At the vdW-DF-cx level, the (11-20) surface of SrCd2PSb [P3m1] (6.8 Å film) shows a surface energy of 0.75 J/m2.
According to GGA-PBEsol, the (110) surface of Fe-Co-Ni compound Fe2CoNi [Pmmm] (8.1 Å film) has a net magnetic moment of 1.87 μB/atom.
According to SevenNet-0 (machine-learned potential), the (010) surface of tantalum oxide (Ta2O5) [Cmmm] (19.7 Å film) has a surface energy of 0.61 J/m2.
According to HSE06@PBE, the (11-20) surface of Sn3Se2Te [P-3m1] (8.7 Å film) has a computed smallest direct gap of 1.251 eV.
At the r²SCAN level, 1T-VS2 shows a density of states within about 0.2 eV of the Fermi level of 0.732 states/eV per atom and a mean Fermi velocity of 3.085 10⁵ m/s.
At the GGA-PBE level, Ti substituting for In in InSb [Cmc21] (under +3.6% of biaxial strain in the (11-20) plane, 25% Ti) shows a computed gap between filled and empty levels of 0.000 eV.
At the r²SCAN level, Li2BrCl [P4/mmm] shows a volume of 18.8 Å³/atom.
At the SevenNet-0 (machine-learned potential) level, scandium titanium nitride (Sc3TiN4) [Pm-3m] shows a shear modulus (Hill average) of 100.4 GPa, a Young's modulus (Hill average) of 259.2 GPa, a highest zone-centre vibration of the computed cell of 439.2 cm⁻¹, an energy of mixing from TiN and ScN in the Fm-3m structure of 13.50 meV/atom, a Poisson's ratio (Hill average) of 0.291 and a longitudinal speed of sound in a polycrystal of 8.699 km/s.
At the HSE06 level, the (110) surface of lead tin telluride (PbSnTe2) [P4/mmm] (6.4 Å film) shows an ionization energy of 4.45 eV.
At the LDA level, an isolated sheet of SnGeSSe [Pmc21] (1 layer) shows a hole mass (harmonic mean over directions) of 0.343 m_e.
At the GGA-PBEsol level, the (001) surface of Mo-Al compound MoAl12 [Im-3] (11.3 Å film) shows a work function of 4.10 eV.
According to LDA, Ge3Hf2SiN8 [C2] (remark: doubtful) has a mean electron effective mass of 0.64 m_e.
At the LDA level, the (11-20) surface of Ga5P2As3 [R3m] (4.0 Å film) shows an ionization energy of 5.48 eV.
According to GGA-PBE, the (110) surface of CoCuAl [F-43m] (3.9 Å film) has a work function of 4.29 eV.
According to PBEsol+D3(BJ), a Cl dopant on an O site (ClO) (next to 1 Cd and 3 Sn) in cadmium tin oxide (CdSn2O3) [C2/m] (1 in 18) (remark: doubtful: it includes the strain energy of another functional's geometry) has a substitution energy of 2.00 eV.
According to GGA-PBE, the (110) surface of Fe-Ru-Pb compound Fe2RuPb [Fm-3m] (8.7 Å film) has a work function of 4.25 eV.
According to PBE+D3(BJ), tolbachite (CuCl2) [C2/m] has a largest spin moment on one atom of 0.497 μB. Experimentally, it has an ordered moment of 0.5 μB (for Cu, at 2 K, by neutron diffraction, on a powder).
According to MACE-MPA-0+D3(BJ) (machine-learned potential), a neutral vacancy on the Te sublattice (VTe) (site 2 of 3) in a sheet of Sb4SeTe5 (20-atom cell, from the pure elements) has a formation energy of 0.98 eV.
At the GGA-PBE level, CdCuSe2 [R3m] (remark: without LO-TO splitting) shows a highest zone-center phonon frequency of 184 cm-1.
According to GGA-PBEsol, the Co-Ni-Al compound Co2Ni3Al5 [Cmmm] has a lattice constant a of 4.041 Å, a lattice constant b of 20.23 Å and a lattice constant c of 2.823 Å.
At the GGA-PBE level, HfZrSn2O8 [P222] shows a highest zone-centre vibration of the computed cell of 698.2 cm⁻¹.
According to HSE06, an isolated sheet of In6TeSe2S3 [Cm] (2 layers) has a computed smallest direct gap of 1.863 eV.
According to PET-MAD-S 1.6 (machine-learned potential), a Ba dopant on a Cs site (BaCs) in cesium silver fluoride (CsAgF3) [I4/mcm] (1 in 6) (remark: doubtful) has a substitution energy of -4.28 eV.
According to GGA-PBE, HgTaO3 [Pm-3m] (remark: doubtful) has a density of states within about 0.4 eV of the Fermi level of 0.292 states/eV per atom.